Compound  Space group  Case  Method  V/N [A^3/atom]  observed
Ni2Zn3Ge  Fd-3m  -  revTPSS  13  -
La5Bi3  P6_3/mcm  -  DFT-r2SCAN  35  -
Sc4CS2  R-3m  -  DFT-r2SCAN  18  -
MgAgAs-type ScAuSn  -  -  DFT-r2SCAN  23  volume 22.04 Å³/atom (diffraction)
SrAgP  P63/mmc  -  DFT-r2SCAN  23  volume 23.09 Å³/atom (diffraction)
NiMo2S4  P-3m1  -  r2SCAN+rVV10  16  -
La3Pd4In7  C2/m  -  r2SCAN+rVV10  23  -
LuZnFeO4  P2/m  -  DFT-HSE06  12  -
KHTeOF4  P21  -  r2SCAN+rVV10  15  -
TaRhSi  Pnma  -  r2SCAN+rVV10  14  volume 14.51 Å³/atom (diffraction)
orthorhombic perovskite strontium hafnate  Pnma  -  DFT-r2SCAN  14  -
Hf3Ni5  Cmcm  -  DFT-r2SCAN  14  -
GeSeS  P21/c  -  DFT-r2SCAN  30  -
Cu2ZnGeTe2S2  P1  -  DFT-r2SCAN  23  -
Hf3CSb  Cmcm  -  DFT-r2SCAN  18  -
BaMg2(PO4)2  P2_1/c  no spin  r2SCAN0  14  -
Pt3Sb2  Ibam  -  DFT-r2SCAN  19  -
rubidium lithium molybdate (RbLiMoO4)  Cc  -  r2SCAN+rVV10  18  -
Y2FeCrO6  P2_1/c  -  r2SCAN+rVV10  11  -
W23TcN48  C222  -  DFT-r2SCAN  21  -
Ta5Ga2C3  R-3m  -  DFT-PBEsol  13  -
La11V4O26  P1  -  r2SCAN+U  16  -
Y24Al7OsO48  Cm  -  PBE0  13  -
NaLi2CrO4  I-42m  -  r2SCAN+U  11  -
Li7Ti11O24  C2/m  -  DFT-r2SCAN  10  -
Ni47PtCu16  I4/mmm  -  DFT-r2SCAN  11  -
CaInSb  Cmcm  -  r2SCAN+rVV10  31  -
SnGe2O6  C2/c  -  DFT-HSE06  13  -
Au3InBi2  Cmcm  -  r2SCAN+rVV10  24  -
NbV2C2  R-3m  -  DFT-r2SCAN  11  -
RbInO2  R-3m  -  r2SCAN+rVV10  15  -
Mn2SnCl6  P-31m  -  r2SCAN+U+rVV10  25  -